{"formula": "calcium hexafluoroplumbate(IV) (CaPbF6)", "sg": "Fm-3m", "xc": "r2SCAN", "remark": "without LO-TO splitting", "top zone-centre optical mode [cm-1]": 580}
{"formula": "LaOPZn", "sg": "R-3m", "case": "-3% axial strain in the [11-20] direction", "xc": "HSE06", "remark": "without LO-TO splitting", "top zone-centre optical mode [cm-1]": 421}
{"formula": "AgSTl", "sg": "P-6m2", "xc": "MACE-MPA-0 (machine-learned potential)", "remark": "without LO-TO splitting", "top zone-centre optical mode [cm-1]": 177}
{"formula": "2H-ScCuO2", "sg": "P63/mmc", "xc": "PBEsol", "remark": "without LO-TO splitting", "top zone-centre optical mode [cm-1]": 740}
{"formula": "Cr2N", "sg": "P63/mmc", "xc": "r2SCAN", "remark": "without LO-TO splitting", "top zone-centre optical mode [cm-1]": 616}
{"formula": "Cu2NiPt", "sg": "P4/mmm", "case": "on the lattice of Cu2NiCo", "xc": "HSE06", "remark": "doubtful; without LO-TO splitting", "top zone-centre optical mode [cm-1]": 267}
{"formula": "zinc blende beryllium monosulfide", "case": "biaxially strained by -1% in the (110) plane", "xc": "PET-MAD-S 1.6 (machine-learned potential)", "remark": "without LO-TO splitting", "top zone-centre optical mode [cm-1]": 587}
{"formula": "α-Ta2C", "sg": "P-3m1", "xc": "HSE06", "remark": "without LO-TO splitting", "top zone-centre optical mode [cm-1]": 677}
{"formula": "Cl4Cs2RbTl", "sg": "I4/mmm", "xc": "PBEsol+D3(BJ)", "remark": "without LO-TO splitting", "top zone-centre optical mode [cm-1]": 154}
{"formula": "HgSe3TeZn3", "sg": "P3m1", "xc": "PET-OMat-S (machine-learned potential)", "remark": "without LO-TO splitting", "top zone-centre optical mode [cm-1]": 209}
{"formula": "AlCuIrNb", "sg": "F-43m", "xc": "PBEsol", "remark": "without LO-TO splitting", "top zone-centre optical mode [cm-1]": 284}
{"formula": "Ba2O3Zn", "sg": "Immm", "xc": "SevenNet-l3i5 (machine-learned potential)", "remark": "without LO-TO splitting", "top zone-centre optical mode [cm-1]": 424}
{"formula": "Lu10CuAu", "sg": "I4/mmm", "xc": "PET-OMAD-S (machine-learned potential)", "remark": "without LO-TO splitting", "top zone-centre optical mode [cm-1]": 112}
{"formula": "Bi2O6SrZr", "sg": "R3", "xc": "SevenNet-0 (machine-learned potential)", "remark": "without LO-TO splitting", "top zone-centre optical mode [cm-1]": 585}
{"formula": "AlGa3P2Sb2", "sg": "P3m1", "xc": "MACE-MPA-0 (machine-learned potential)", "remark": "without LO-TO splitting", "top zone-centre optical mode [cm-1]": 403}
{"formula": "Sc4Se3Si", "sg": "I4/mmm", "xc": "r2SCAN", "remark": "without LO-TO splitting", "top zone-centre optical mode [cm-1]": 367}
{"formula": "antimony sulfide bromide (SbSBr)", "sg": "C2/m", "xc": "vdW-DF2", "remark": "without LO-TO splitting", "top zone-centre optical mode [cm-1]": 283}
{"formula": "C40 tungsten silicide", "case": "biaxially strained by +2% in the (10-10) plane", "xc": "r2SCAN", "remark": "without LO-TO splitting", "top zone-centre optical mode [cm-1]": 411, "measured": "WSi2 (I4/mmm): highest zone-centre phonon = 450 cm⁻¹ (film, Raman scattering)"}
{"formula": "Cd2Hg2S5Zn", "sg": "Cm", "xc": "r2SCAN", "remark": "without LO-TO splitting", "top zone-centre optical mode [cm-1]": 308}
{"formula": "Au4PdSr", "sg": "F-43m", "xc": "SevenNet-0 (machine-learned potential)", "remark": "without LO-TO splitting", "top zone-centre optical mode [cm-1]": 186}
{"formula": "fluorite-type Ga2Pt", "xc": "r2SCAN", "remark": "without LO-TO splitting", "top zone-centre optical mode [cm-1]": 167}
{"formula": "scandium(III) phosphate (ScPO4)", "sg": "P2_1/c", "xc": "PET-MAD-S 1.6+D3(BJ) (machine-learned potential)", "remark": "without LO-TO splitting", "top zone-centre optical mode [cm-1]": 897}
{"formula": "Nb2GaAl3", "sg": "R-3m", "xc": "MACE-MPA-0 (machine-learned potential)", "remark": "without LO-TO splitting", "top zone-centre optical mode [cm-1]": 524}
{"formula": "C3GeHf3Sn", "sg": "Amm2", "xc": "r2SCAN", "remark": "without LO-TO splitting", "top zone-centre optical mode [cm-1]": 606}